CaGa2 (P63/mmc): calculated and measured properties

Lattice constant c: calculated: DFT-PBE 7.379 Å; DFT-PBEsol 7.206 Å; DFT (r2SCAN) 7.366 Å | lab: 7.392 Å (Guinier powder XRD)
Lattice constant a: calculated: DFT (r2SCAN) 4.443 Å; DFT-PBEsol 4.43 Å; DFT-PBE 4.519 Å | lab: 4.471 Å (Guinier powder XRD)
Formation energy: calculated: PET-OMat-S (machine-learned potential) -0.512 eV/atom; optB88-vdW -0.573 eV/atom; r2SCAN+rVV10 -0.615 eV/atom; SevenNet-l3i5 (machine-learned potential) -0.512 eV/atom; DFT-PBE -0.524 eV/atom; the RPA on formation and cohesion (on r2SCAN's orbitals) -0.52 eV/atom; optB86b-vdW -0.575 eV/atom; DFT (r2SCAN) -0.601 eV/atom; DFT-PBEsol -0.558 eV/atom; MACE-MPA-0 (machine-learned potential) -0.531 eV/atom | lab: -116 kJ/mol, or -0.402 eV per atom (formation enthalpy, give or take 0.05, at 298 K, by liquid-gallium solution calorimetry)